{"formula": "tetragonal Bi₂Se₃", "sg": "P4̄2₁c, tetragonal", "xc": "DFT (PBEsol)", "mean atomic volume [Å³/atom]": 30.9, "experiment": "Bi2Se3 (R-3m): volume = 28.38 Å³/atom (diffraction)"}
{"formula": "orthorhombic LiGe₆", "sg": "Cmcm, orthorhombic", "xc": "PET-OMat-S (machine-learned potential)", "mean atomic volume [Å³/atom]": 23.0}